Simulation summary

## Ni2Se2Tl (space group I4/mmm)
PBE results
average volume per atom: 20.6 Å^3/atom
experiment: volume 20.28 Å³/atom (diffraction)